DFT results

| crystal | symmetry | case | method | result | experiment |
|---|---|---|---|---|---|
| Cu3In3SiSe8 | P-4 | on the lattice of Cu3Ga3SiSe8 | r²SCAN | lowest optical phonon at the zone centre (negative if imaginary) 43.56 cm⁻¹ | - |
| Cu$_{2}$Ge | Fm$\bar{3}$m, #225 | - | PET-MAD-S 1.6 (machine-learned potential) | lowest optical phonon at the zone centre (negative if imaginary) 133.5 cm⁻¹ | - |
| CdSnAs$_{2}$ (cadmium tin arsenide) | P$\bar{4}$m2, #115 | +2.4% biaxial strain in the (001) plane | PBEsol | lowest optical phonon at the zone centre (negative if imaginary) 40.47 cm⁻¹; mean lattice thermal conductivity at 300 K 9.433 W/(m K); lattice thermal conductivity across the c axis at 300 K 10.20 W/(m K); lattice thermal conductivity along the c axis at 300 K 7.891 W/(m K); mean lattice thermal conductivity at 300 K with a single isotope of each element 9.666 W/(m K) | unstrained CdSnAs2 (I-42d): thermal conductivity 4 W/(m K) (298 K), thermal conductivity 7.5 W/(m K) (polycrystal, 300 K) |
| Os$_{2}$Ca$_{2}$Ge$_{2}$C | C2/m, #12 | on the lattice of Ca2Fe2Ge2C | r²SCAN | lowest optical phonon at the zone centre (negative if imaginary) 121.8 cm⁻¹ | - |
| Al3GaInN5 | Imm2 | - | r²SCAN | lowest optical phonon at the zone centre (negative if imaginary) 49.42 cm⁻¹; mean electronic relative permittivity 5.884; long-wavelength refractive index (mean over directions) 2.426 | - |
| Au$_{2}$Zr$_{8}$InMg | I4/mmm, #139 | - | MACE-MPA-0 (machine-learned potential) | lowest optical phonon at the zone centre (negative if imaginary) 47.10 cm⁻¹ | - |
| Ga$_{2}$Ag$_{2}$LaMg | P$\bar{3}$m1, #164 | - | HSE06 | lowest optical phonon at the zone centre (negative if imaginary) 61.42 cm⁻¹ | - |
| B7N5P2 | I-4m2 | at 20 GPa | PBEsol | lowest optical phonon at the zone centre (negative if imaginary) 217.7 cm⁻¹; mean lattice thermal conductivity at 300 K 280.4 W/(m K); lattice thermal conductivity across the c axis at 300 K 339.7 W/(m K); mean lattice thermal conductivity at 300 K with a single isotope of each element 320.8 W/(m K) | - |
| Cu2In | Cmcm | at 4 GPa | PBEsol | lowest optical phonon at the zone centre (negative if imaginary) 94.71 cm⁻¹ | - |
| AgTeF$_{6}$ | Fm$\bar{3}$m, #225 | +0.8% biaxial strain in the (111) plane | HISS | lowest optical phonon at the zone centre (negative if imaginary) 34.91 cm⁻¹ | - |
| gamma-gallium selenide | - | - | rVV10 | lowest optical phonon at the zone centre (negative if imaginary) 54.78 cm⁻¹ | - |
| TiAgF6 | P-1 | - | r²SCAN | lowest optical phonon at the zone centre (negative if imaginary) 90.93 cm⁻¹ | - |
| K$_{3}$BrI$_{2}$ | P$\bar{3}$m1, #164 | - | PBEsol | lowest optical phonon at the zone centre (negative if imaginary) 43.43 cm⁻¹; mean electronic relative permittivity 2.857; long-wavelength refractive index (mean over directions) 1.690; birefringence (extraordinary less ordinary index) -0.005 | - |
| WHf$_{2}$C$_{3}$ | P$\bar{3}$m1, #164 | - | PET-OMat-S (machine-learned potential) | lowest optical phonon at the zone centre (negative if imaginary) 82.09 cm⁻¹ | - |
| Tl3SO4F | P-43m | on the lattice of Cs3SO4F | PBEsol | lowest optical phonon at the zone centre (negative if imaginary) -102.4 cm⁻¹ | - |
| AuNiTi$_{2}$ | P4mm, #99 | +1.2% biaxial strain in the (100) plane | r²SCAN | lowest optical phonon at the zone centre (negative if imaginary) 120.2 cm⁻¹ | - |
| PbSi$_{3}$O$_{8}$ | P2/m, #10 | - | r²SCAN | lowest optical phonon at the zone centre (negative if imaginary) 137.2 cm⁻¹; mean lattice thermal conductivity at 300 K 16.55 W/(m K); mean lattice thermal conductivity at 300 K with a single isotope of each element 16.63 W/(m K) | - |
| Zn$_{3}$PdRh$_{2}$ | P4/mmm, #123 | +1% biaxial strain in the (100) plane, other dimensions held | PET-OMat-S (machine-learned potential) | lowest optical phonon at the zone centre (negative if imaginary) 93.68 cm⁻¹ | - |
| ordered HfS$_{0.5}$Se$_{1.5}$ | P$\bar{1}$, #2 | - | rVV10 | lowest optical phonon at the zone centre (negative if imaginary) 46.60 cm⁻¹ | - |
| PbAlMn$_{2}$ | I4mm, #107 | - | PET-OMat-S (machine-learned potential) | lowest optical phonon at the zone centre (negative if imaginary) 51.59 cm⁻¹ | - |
| ordered In$_{0.75}$Ga$_{0.25}$Sb$_{0.25}$As$_{0.75}$ | Amm2, #38 | - | PBEsol | lowest optical phonon at the zone centre (negative if imaginary) 39.77 cm⁻¹ | - |
| BaClBr | R$\bar{3}$m, #166 | - | r²SCAN | lowest optical phonon at the zone centre (negative if imaginary) 46.83 cm⁻¹ | - |
| BeSe2 | Pa-3 | - | N12 | lowest optical phonon at the zone centre (negative if imaginary) 122.3 cm⁻¹; birefringence (extraordinary less ordinary index) 0.000 | - |
| CV2 | P-3m1 | +3% uniaxial strain along [0001] | PBEsol | lowest optical phonon at the zone centre (negative if imaginary) 224.3 cm⁻¹ | - |